cubic NaMgF3 | r2SCAN+D3(BJ)-ATM | volume per atom: 11.6 Å^3/atom [experimental value: NaMgF3 (Pnma): volume = 11.20 Å³/atom (175 K, diffraction)]
cubic In2NiAg [F-43m, #216] | DFT-r2SCAN | volume per atom: 17.9 Å^3/atom
rhombohedral Li2NbOsO6 [R-3, #148] | DFT-PBEsol | volume per atom: 10.4 Å^3/atom
zinc-blende InSb [F-43m] | PET-OMat-S (machine-learned potential) | volume per atom: 36.5 Å^3/atom [experimental value: volume = 33.85 Å³/atom (diffraction)]